With PBEsol, we obtain for the (11$\bar{2}$0) surface plane of Nb$_{2}$CN (P3m1, no. 156) (t$_{film}$ = 4.6 Å) a DOS near E$_{F}$ (about ±0.2 eV) of 0.515 states/eV per atom.

Calculations on the (10$\bar{1}$0) surface plane of SnSiGe$_{2}$ (P$\bar{3}$m1, no. 164) (H-terminated 10.7 Å slab) with HSE06 yield an ionization energy of 4.7 eV.

Calculations on beta-InSe with r2SCAN yield a calculated largest spacing between adjacent energy levels near the Fermi level of 0.920 eV and a calculated E$_{gap}$ (HOMO-LUMO) of 0.920 eV. When it is measured, the band gap is 1.27 eV (300 K, optical absorption).

Calculations on Ho$_{2}$CN$_{2}$O$_{2}$ (P$\bar{3}$m1, no. 164) with PBEsol yield a unit-cell edge length a of 3.683 Å and a lattice constant c of 8.093 Å.

Calculations on a neutral $\mathrm{v_{Ir}}$ center in Ca$_{4}$Ir (Pm$\bar{3}$m, no. 221) (40-atom cell, Ca-rich growth conditions) with r2SCAN (remark: doubtful) yield a formation enthalpy of -0.5 eV.

With HSE06, we obtain for Ba$_{2}$PbF$_{6}$ (Immm, no. 71) a unit-cell edge length a of 4.337 Å, a length of lattice vector b of 6.121 Å, a lattice constant c of 12.96 Å, a mass density of 5.752 g/cc, a mean nearest-neighbour (NN) spacing of 2.613 Å and a minimum nearest-neighbour distance of 2.588 Å.

With PBEsol+D3(BJ), we obtain for the (010) surface plane of Ga$_{4}$AlAs$_{5}$ (Cm, no. 8) (t$_{film}$ = 8.1 Å) an ionization energy of 5.1 eV.

Calculations on the (001) surface of OsBiSe (P21/c) (12.0 Å film) with HISS (remark: doubtful: the run may have ended in a false, metastable or unconverged electronic or spin state) yield a workfunction of 4.8 eV.

Calculations on Co$_{3}$Cu (R$\bar{3}$m, no. 166) with HSE06 yield a net spin moment of 1.4 μB per atom.

Calculations on Ti$_{3}$In$_{3}$Al$_{2}$ (P$\bar{6}$2m, no. 189) with r2SCAN+rVV10 yield a DOS near E$_{F}$ (about ±0.2 eV) of 0.805 states/eV per atom.

With HLE16, we obtain for Ge substituting for Si (site 1 of 3) in SnSi7C8 (Fmm2) (1 in 14) a calculated largest spacing between adjacent energy levels near the Fermi level of 1.986 eV and a calculated E$_{gap}$ (HOMO-LUMO) of 1.986 eV.

Calculations on the (100) surface plane of LaRuGe$_{3}$ (I4mm, no. 107) (t$_{film}$ = 4.4 Å) with PBEsol+DMFT yield a largest screened d-shell local moment in the paramagnetic phase of 0.166 μ_B, a maximum equal-time d-shell moment of 1.527 μ_B and a ratio of the quasiparticle effective mass to the band mass of 1.142.